Calculated properties

Formula; Symmetry; Case; experiment; Method; Remark; Result
Cs2Se3Sn; C2/m; -; -; PBE0; -; theoretical smallest direct gap 3.485 eV
CaNi2P2; I4/mmm; -; -; PBE; -; density of states within about 0.2 eV of the Fermi level 0.428 states/eV per atom
Co4Rh; R-3m; -; -; PBEsol; -; net magnetic moment 1.5 μB per atom
C5MoTa3V; R3m; -; -; PBEsol; doubtful: it includes the strain energy of another functional's geometry; formation energy -0.5 eV per atom
Ba2AlSbO6; P4/mmm; -; -; PBE; -; lowest optical phonon at the zone centre (negative if imaginary) 107.0 cm⁻¹
S2Se2SnZr; -; isolated sheet, -2% uniaxial strain along a shortest lattice vector; -; PBE; -; uniaxial stress, positive in tension -1.376 N/m
Y2MnCoO6; P-6m2; +2% biaxial strain in the (11-20) plane; -; r2SCAN; not the ground state; "density of states within about 0.2 eV of the Fermi level 0.302 states/eV per atom; spin polarisation near the Fermi level -71.13 %; largest spin moment on one atom 3.182 μB"
As2AuIn; P4/mmm; -; -; SCAN; doubtful: it includes the strain energy of another functional's geometry; formation energy 0.3 eV per atom
BaO6SrZr2; P4/mmm; +0.75% biaxial strain in the (001) plane; -; PBE; doubtful; hole mass (harmonic mean over directions) 1.230 m_e
GeNiPtSi; Pmn2_1; -; -; r2SCAN; -; density of states within about 0.2 eV of the Fermi level 0.280 states/eV per atom
MgO6Sn2Zn; R3; +2.4% biaxial strain in the (0001) plane, other dimensions held; -; MACE-MPA-0 (machine-learned potential); -; "energy relative to the unstrained cell 15.66 meV/atom; mean in-plane stress, positive in tension 8.377 GPa"
Co6Ge5NiZr; P-6m2; -; -; PBEsol; -; "density 8.796 g/cm³; mean distance to the nearest neighbour 2.421 Å; lattice constant a 4.923 Å; lattice constant c 7.796 Å; mean distance from the Ni site to its 6 nearest neighbours 2.439 Å"
FeMnTi2; P4/mmm; +0.75% biaxial strain in the (001) plane; -; LDA; -; net magnetic moment 0.1 μB per atom
TlBi2; P6/mmm; -; -; PBE; -; density of states within about 0.2 eV of the Fermi level 0.499 states/eV per atom
AgCd2Mg; Fm-3m; -; -; SCAN; -; volume 19 Å³ per atom
BaSrZrTiO6; F-43m; -; -; PBE; -; theoretical band gap 2.4 eV
AsO3Ru; R3m; +1.6% biaxial strain in the (0001) plane; -; LDA; -; strain normal to the (0001) plane -2.505 %
BiCuH4; Cmmm; at 4 GPa; -; rev-vdW-DF2; -; density of states at the Fermi level 0.215 states/eV per atom
AgBiF4; R-3m; on the lattice of NaBiF4; -; r2SCAN+D3(BJ); doubtful; hole mass (harmonic mean over directions) 3.369 m_e
ordered MoS1.5Se0.5; -; isolated sheet, +1.2% biaxial strain in its plane; -; PBEsol; doubtful; ionization potential 6.0 eV
AsNbPTa; Imm2; -; -; PBE; -; volume 17 Å³ per atom
pyrochlore Mn2O7Y2; -; -1% biaxial strain in the (110) plane; -; PBEsol; doubtful; mean electron effective mass 0.67 electron masses
NiAs-type CuSn; -; -1.5% uniaxial strain along [0001]; -; r2SCAN+SOC; doubtful; energy relative to the unstrained cell 1.657 meV/atom
Ag13Mg3; P4mm; -1% biaxial strain in the (001) plane; -; PBEsol; -; "lattice constant a 4.028 Å; lattice constant c 16.47 Å; density 9.165 g/cm³; mean distance to the nearest neighbour 2.848 Å; shortest distance from Mg to its first shell of neighbours 2.848 Å; longest distance from Mg to its first shell of neighbours 2.908 Å"
LuScO2Br2; P4mm; -; -; PBE+D3(BJ); without LO-TO splitting; highest zone-center phonon frequency 582 cm⁻¹
Cl6Cs4Zn; Im-3m; at 1.5 GPa; -; PBE; -; volume 39 Å³ per atom
cadmium metastannate; R32; -1.6% biaxial strain in the (11-20) plane; -; PBEsol; doubtful; hole mass (harmonic mean over directions) 1.604 m_e
NiAl2; Fm-3m; -; -; LDA; without LO-TO splitting; highest zone-center phonon frequency 325 cm⁻¹
cubic perovskite lead metastannate; Pm-3m; at 2.5 GPa; PbSnO3 (Fd-3m) at ambient pressure: volume 15.39 Å³/atom (diffraction); LDA; -; volume 13 Å³ per atom
smithsonite (zinc carbonate); R-3c; -; -; WC; -; mean electron effective mass 0.70 electron masses
ordered W0.5Mo0.5S2; -; isolated sheet, -0.5% biaxial strain in its plane; -; PBEsol; -; ionization potential 5.9 eV
In3GaTe3Se; Immm; -; -; LDA; -; density of states within about 0.2 eV of the Fermi level 0.418 states/eV per atom